DFT results

Q: What does PBE+D4 give for Mg₇La (P4/mmm) (-2% (001) biaxial strain)?
A: The calculated energy gap is 0.0 eV.

Task: estimate the PET-OMat-S (machine-learned potential) result for a sheet of NiFePBr (+0.8% uniaxial strain in its plane, at right angles to a shortest lattice vector) (remark: without LO-TO splitting).
Answer: highest-frequency Γ mode without LO–TO splitting 378 cm^-1

Q: What does Stillinger-Weber (force field) give for cadmium sulfide (P6₃mc) (+0.75% strain applied along the [0001] axis)?
A: The volume per atom is 25 Å³/atom.
Experimentally, unstrained CdS (F-43m) has a volume of 24.81 Å³/atom (diffraction).

Q: What does SevenNet-l3i5 (machine-learned potential) give for Sr₃AlNbO₇ (I4mm) (remark: without LO-TO splitting)?
A: The highest-frequency Γ mode without LO–TO splitting is 706 cm^-1.

Q: What does DFT (r2SCAN) give for InGa₂Sb₃ (I4̄m2)?
A: The softest optical mode frequency at q = 0 (negative if unstable) is 48.55 cm^-1.

Q: What does DFT (r2SCAN) give for Al2Cu (P-3m1) (-2% biaxial strain in the (0001) plane)?
A: The calculated energy gap is 0.0 eV.
In experiments on unstrained Al2Cu (Al2Cu type, I4/mcm), the band gap is 0 eV (a metal, no gap).

Task: estimate the DFT (PBE) result for ZnLaScO₄ (I4mm).
Answer: m_h* (harmonic average over directions) 0.705 m0

Task: estimate the GFN1-xTB (tight binding) result for a two-dimensional crystal of Mo₃S₅Te (both in-plane lattice constants changed by +0.5%).
Answer: average electron effective mass 0.58 m0

Q: What does DFT (LDA) give for Ge₄Si₃C (Pm)?
A: The E_f is 0.3 eV per atom.

Task: estimate the DFT (r2SCAN) result for InGaN₂ (P3m1).
Answer: theoretical density 6.533 g/cm³, average nearest-neighbor distance ⟨d_NN⟩ 1.998 angstrom, cell length a 3.365 angstrom, unit-cell parameter c 5.509 angstrom and mean Ga-site bond distance (CN = 4) 2.004 angstrom

Task: estimate the DFT (PBE) result for Rb₂FBr (P4/mbm) (+1% strain applied along the [100] axis) (remark: doubtful).
Answer: m_h* (harmonic average over directions) 1.126 m0

Q: What does DFT (PBEsol) give for Sc₂In (P6₃/mmc) (-0.5% (112̄0) biaxial strain)?
A: The volume per atom is 22 Å³/atom.

Q: What does vdW-DF-C09 give for brucite-type H₂NiO₂ (+0.75% (0001) biaxial strain) (remark: without LO-TO splitting)?
A: The highest-frequency Γ mode without LO–TO splitting is 3455 cm^-1.
As measured, unstrained H2NiO2 (beta, brucite type, P-3m1) has a highest zone-centre phonon of 3636 cm⁻¹ (powder, 300 K, FTIR transmission).

Task: estimate the r²SCAN+D3(BJ) result for antimony (Pm3̄m).
Answer: volume per atom 29 Å³/atom
As measured, it has a volume of 31.55 Å³/atom (diffraction).

Q: What does DFT (PBE) give for W2VN3 (P-6)?
A: The electronic DOS in a window of about ±0.2 eV centered on the Fermi energy is 0.823 states/eV per atom.

Task: estimate the DFT (r2SCAN) result for calcium oxide.
Answer: temperature of fusion (T_fus) 2969 K, polycrystalline Poisson's ratio ν (Hill average) 0.216, longitudinal sound speed in the polycrystalline material 8.226 km s⁻¹, polycrystalline transverse sound velocity 4.952 km s⁻¹ and θ_D from the mean sound velocity 678.0 K
When it is measured, the melting point is 2898 °C (cubic), the Poisson's ratio is 0.218 (rock salt, single crystal, 298 K, Hill average from single-crystal constants, ultrasonic pulse), the longitudinal speed of sound is 7.933 km/s (rock salt, 273 K, Hill average of single-crystal constants, ultrasonic pulse), the transverse speed of sound is 4.92 km/s (298 K) and the Debye temperature is 648 K (from elastic constants at 80-270 K).